Simulation summary

## K2Cd3Te4 (C2/c)
G0W0 with spin-orbit coupling results
calculated E_gap: 2.56 eV
measured: K2Cd3Te4 (phase not stated): band gap = 2.26 eV

## alpha-Sr3(PO4)2 (R-3m), (0001) surface
r²SCAN results
E_surf: 0.63 J/m2

## TaNiPt (Ama2)
r²SCAN results
volume per atom: 14.6 Å^3/atom

## MgTaNb2 (Cmme)
r²SCAN results
compression modulus: 120 GPa

## Li17N6H (P31m), (10-10) surface
r²SCAN results
ionization potential: 2.95 eV

## Gd2TaSnC2 (P63/mmc)
r²SCAN results
rigidity modulus: 79 GPa
Young's modulus E: 195 GPa

## TbCrSi (Pnma)
r²SCAN results
remark: 4f moments left out
largest atom-resolved magnetic moment: 3.39 Bohr magnetons
saturation magnetization: 0.00 T
absolute spin polarisation at the Fermi level: 0.00 %
energy of the lowest non-ferromagnetic order relative to the ferromagnetic state: -187 meV per magnetic atom

## rhombohedral perovskite praseodymium orthoaluminate
r²SCAN results
volume per atom: 10.7 Å^3/atom
measured: volume = 10.78 Å³/atom (diffraction)

## magnesium antimonate (MgSb2O6) (P321), (30-32) surface
r²SCAN+rVV10 results
ionization potential: 6.82 eV

## BaSrZrNbO6 (R-3)
r²SCAN results
ρ_calc: 5.73 g cm⁻³
cohesive energy E_c: 6.55 eV atom⁻¹

## YIrSi (Pnma), compare: mixture
LDA against the same mixture relaxed again results
E(compound) − E(competing-phase mixture) in DFT-LDA: -38 meV atom⁻¹

## In3GaSe3 (Pnnm)
r²SCAN+rVV10 results
total magnetic moment per atom: 0.00 μB/atom

## Ti4SnO10 (P-1)
HSE results
calculated E_gap: 3.45 eV

## HfZnP2 (P3m1), (01-12) surface
r²SCAN results
E_surf: 0.80 J/m2

## Ba2HfTiO6 (100) surface (Fm-3m)
r²SCAN results
E_surf: 1.18 J/m2

## Be2SiO4 (I-42d)
r²SCAN results
ρ_calc: 3.22 g cm⁻³
energy above the convex hull of competing phases: 75 meV atom⁻¹
cohesive energy E_c: 6.31 eV atom⁻¹
measured: Be2SiO4 (phenacite, R-3): density = 2.96 g/cm³ (298 K, X-ray diffraction)